Crystal	Space group	System	Method	Remark	Result	experimental value
CdHgSe3Zn	Imm2	neutral missing Cd atom, supercell size: 30 atoms	DFT (PBE)	-	theoretical largest gap near EF 0.376 eV; theoretical occupied-unoccupied gap 0.000 eV	-
GaInN3Sc	Imm2	biaxially strained by -2.4% in the (001) plane (tetragonal {001})	HSE06 hybrid DFT	-	theoretical largest gap near EF 2.201 eV; theoretical occupied-unoccupied gap 2.201 eV	-
AlAs4Ga3	I222	substitutional Zn on the Al site, biaxial ε∥ = +0.5% on (100), doping level 1/4	DFT (PBEsol)	-	theoretical largest gap near EF 0.590 eV; theoretical occupied-unoccupied gap 0.000 eV	Ga0.75Al0.25As (alloy, F-43m): band gap = 1.81 eV (film, 300 K, direct, reflectivity)
AlInP2	P-4m2	-	DFT (PBE)	-	theoretical largest gap near EF 1.579 eV; theoretical occupied-unoccupied gap 1.579 eV	Al0.5In0.5P (alloy, F-43m): smallest direct gap = 2.61 eV (film, 6e+17 carriers per cm³, p-type cladding layer in laser structure, photoreflectance)
cuprite dicopper oxide	-	-	DFT (PBEsol)	-	theoretical largest gap near EF 0.594 eV; theoretical occupied-unoccupied gap 0.594 eV	band gap = 2.1 eV (298 K)
MoO6W	P4cc	neutral W-on-Mo antisite defect, supercell size: 32 atoms	HSE06@PBE	doubtful: the cell's symmetry or starting geometry may have kept it from a lower structure	theoretical largest gap near EF 2.419 eV; theoretical occupied-unoccupied gap 2.419 eV	-
MgO3Zn2	P3m1	substitutional Cu on the Zn site (site 1 of 4), sublattice concentration 1/12	PBEsol0	doubtful	theoretical largest gap near EF 2.982 eV	MgO3Zn2 (alloy, P63mc): band gap = 3.99 eV (film, optical transmission)
SiGe	P3m1	neutral Ge-on-Si antisite (next to 1 Ge and 3 Si), 24-atom cell	GFN1-xTB (tight binding)	-	theoretical largest gap near EF 0.245 eV; theoretical occupied-unoccupied gap 0.245 eV	Si0.5Ge0.5 (alloy, amorphous): optical gap = 1.45 eV (film, hydrogenated a-Si,Ge:H, about 50 at.% Ge, glow discharge, Tauc plot)
tin(IV) sulfide	Fd-3m	-	HSE06@PBE	-	theoretical largest gap near EF 2.021 eV; theoretical occupied-unoccupied gap 2.021 eV	SnS2 (P-3m1): band gap = 2.21 eV (single crystal, grown by chemical vapor transport)
PS3Sn	-	substitutional Bi on the Sn site in a sheet, sublattice concentration 1/6	DFT (PBE)	-	theoretical largest gap near EF 1.318 eV; theoretical occupied-unoccupied gap 0.000 eV	-
hafnium dioxide	Pca21	-	DFT (PBE)	-	theoretical largest gap near EF 4.349 eV; theoretical occupied-unoccupied gap 4.349 eV	HfO2 (phase not stated): band gap = 5.5 eV (approximate)
Li2MnN2	P-3m1	substitutional O on the N site, sublattice concentration 1/18	B3LYP	-	theoretical largest gap near EF 1.645 eV; theoretical occupied-unoccupied gap 0.051 eV; net magnetic moment of the simulation cell (spin only) 26 Bohr magnetons; largest on-site spin moment 2.665 Bohr magnetons	-
InGa3Se2S2	P3m1	-	HSE06@PBE	-	theoretical largest gap near EF 1.577 eV; theoretical occupied-unoccupied gap 1.577 eV	-
AlPSe4	C2	neutral missing Al atom, supercell size: 36 atoms	r2SCAN meta-GGA	-	theoretical largest gap near EF 1.394 eV; theoretical occupied-unoccupied gap 0.280 eV	-
CCsNS	Pnma	-	HSE06 hybrid DFT	-	theoretical largest gap near EF 5.528 eV; theoretical occupied-unoccupied gap 5.528 eV	-
perovskite potassium trifluoronickelate	-	-	HSE06 hybrid DFT	doubtful: a missing or small moment may come from starting with too little spin, or none	theoretical largest gap near EF 2.606 eV; theoretical occupied-unoccupied gap 0.000 eV	band gap = 6.2 eV (cubic perovskite, approximate value)
Cd2STe	P-4m2	-	PBE+D3(BJ)	-	theoretical largest gap near EF 0.580 eV; theoretical occupied-unoccupied gap 0.580 eV	-
Ge3N8Si3	P-6	substitutional Sb on the Ge site, with 16.7% antimony	mBJ	-	theoretical largest gap near EF 2.196 eV; theoretical occupied-unoccupied gap 0.255 eV	-
HfS3SeZr	P3m1	substitutional P on the S site (site 1 of 3), sublattice concentration 1/12	DFT (PBE)	-	theoretical largest gap near EF 0.401 eV; theoretical occupied-unoccupied gap 0.000 eV	-
tin(IV) nitride	P31c	neutral missing Sn atom (site 1 of 2), supercell size: 28 atoms	HSE06 hybrid DFT	-	theoretical largest gap near EF 0.625 eV; theoretical occupied-unoccupied gap 0.428 eV; net magnetic moment of the simulation cell (spin only) 4 Bohr magnetons; largest on-site spin moment 0.995 Bohr magnetons	undoped Sn3N4 (γ, spinel, Fd-3m): band gap = 1.55 eV
Ga5AlP6	P3m1	Cd substituting for Al, 1 in 4	HSEsol	-	theoretical largest gap near EF 1.833 eV; theoretical occupied-unoccupied gap 0.000 eV	-
HfO8Ti2Zr	Cm	-	DFT (PBE)	-	theoretical largest gap near EF 2.757 eV; theoretical occupied-unoccupied gap 2.757 eV	-
N3NaSi2	Cm	-	DFT-LDA	-	theoretical largest gap near EF 4.324 eV; theoretical occupied-unoccupied gap 4.324 eV	-
K6O7Si2	P21/c	neutral missing K atom (site 1 of 3), supercell size: 30 atoms	HSE06+D3(BJ)-ATM	-	theoretical largest gap near EF 4.883 eV; theoretical occupied-unoccupied gap 0.000 eV; net magnetic moment of the simulation cell (spin only) 1 Bohr magnetons; largest on-site spin moment 0.130 Bohr magnetons	-
rutile TiO2	P42/mnm	neutral Ti vacancy, 24-atom cell	HSE03	-	theoretical largest gap near EF 1.766 eV; theoretical occupied-unoccupied gap 0.000 eV; net magnetic moment of the simulation cell (spin only) 4 Bohr magnetons; largest on-site spin moment 0.719 Bohr magnetons	undoped TiO2 (rutile, P42/mnm): band gap = 3.0 eV
β-GaInO3	-	-	HSE06+D4	-	theoretical largest gap near EF 3.133 eV; theoretical occupied-unoccupied gap 3.133 eV	band gap = 3.3 eV (β-Ga2O3 type, approximate)
rhombohedral BFO	R3c	-	DFT-LDA	-	theoretical largest gap near EF 1.129 eV; theoretical occupied-unoccupied gap 1.129 eV	-
NbOI2	C2	-	HSE06@PBE	-	theoretical largest gap near EF 1.641 eV; theoretical occupied-unoccupied gap 1.641 eV	NbOI2 (C2): optical gap = 1.74 eV (nanostructure, 100 nm, optical absorption)
thorium(IV) chloride	I41/amd	-	DFT (PBEsol)	-	theoretical largest gap near EF 3.720 eV; theoretical occupied-unoccupied gap 3.720 eV	-
alpha-trisilicon tetranitride	-	-	PBE0	-	theoretical largest gap near EF 6.891 eV; theoretical occupied-unoccupied gap 6.891 eV	optical gap = 5.6 eV (powder, diffuse reflectance edge)
MgZnO2	R-3m	neutral O interstitial, under -1.6% of biaxial strain in the (0001) plane ({111} on the underlying cubic axes), 28-atom cell	DFT-LDA	-	theoretical largest gap near EF 2.740 eV; theoretical occupied-unoccupied gap 2.740 eV	Mg0.5Zn0.5O (alloy): band gap = 4.5 eV (film, metastable solid solution)
zinc-blende cadmium(II) selenide	-	substitutional In on the Cd site, sublattice concentration 1/16	HSE06 hybrid DFT	doubtful	theoretical largest gap near EF 1.113 eV; net magnetic moment of the simulation cell (spin only) 0.999 Bohr magnetons	undoped CdSe (zincblende, F-43m): band gap = 1.7 eV (300 K)